DFT results

Formula & Space group & Case & Functional & Remark & Result & measured \\
\hline
ordered In$_{0.375}$Ga$_{0.375}$Al$_{0.25}$P & P-4, No. 81 & neutral Ga antisite on the In site (site 2 of 2), cell size N$_{atoms}$ = 32 & DFT-HSE06 & - & calculated max. energy gap near E$_{F}$ 2.310 eV; calculated energy of the lowest unoccupied state relative to the highest occupied state 2.310 eV & - \\
molybdenum (Mo) & Pm-3n, No. 223 & (001) face, film thickness 3.1 Å & DFT-r2SCAN & - & WF 4.23 eV & Mo (Im-3m): work function = 4.4 eV (single crystal, (001) face) \\
Ba3SrNb2O9 & P-3m1 & Cu substituting for Nb, 1 in 4 & DFT-r2SCAN & - & substitution energy E$_{sub}$ 11.43 eV & - \\
ZnCu$_{2}$La$_{3}$(110) slab & P4/mmm, No. 123 & film thickness 7.7 Å & r2SCAN+D4+SOC & doubtful: it includes the strain energy of another functional's geometry & surface energy per unit area 0.96 J m-2 & - \\
Ta2Hf2SSe7 & P3m1, #156 & - & HISS & - & density of electronic states g(E) within roughly 0.4 eV on either side of the Fermi level 0.290 states/eV per atom & - \\
SnInPd$_{4}$Ca$_{2}$ & - & film with its surfaces parallel to the (10-10) planes, thickness ~8 Å, Sr replacing the outermost Ca atoms & HSE12s & - & calculated bandgap 0.00 eV & - \\
L12 Rh$_{3}$Ta & Pm-3m, No. 221 & Ta-site Zr, 1 in every 8 substituted & optB88-vdW & doubtful: it includes the strain energy of another functional's geometry & substitution energy E$_{sub}$ -0.58 eV & - \\
Sc$_{7}$YN$_{8}$ & P4/mmm, No. 123 & N-site C (site 3 of 5), 12.5% C doping & DFT (LDA) & doubtful & total spin moment per cell 0.058 Bohr magnetons; maximum local spin moment 0.014 Bohr magnetons & - \\
MgBa$_{2}$F$_{6}$ & P-3m1, No. 164 & neutral Li at an interstitial site, 27-atom simulation cell, with respect to the elemental phases & SevenNet-0+D3(BJ) (machine-learned potential) & - & ΔE$_{f}$ -0.44 eV & - \\
FeSi-type osmium monosilicide & - & - & SevenNet-0 (machine-learned potential) & - & V/N 13.8 Å^3/atom & volume = 13.22 Å³/atom (diffraction) \\
ordered In$_{0.625}$Ga$_{0.375}$Te$_{0.125}$Se$_{0.875}$ & Pm, No. 6 & - & PET-OMAD-S+D3(BJ) (machine-learned potential) & - & formation enthalpy -0.41 eV per atom & - \\
Ba2Si3 & Cmcm & - & DFT-PBEsol & - & V/N 26.4 Å^3/atom & - \\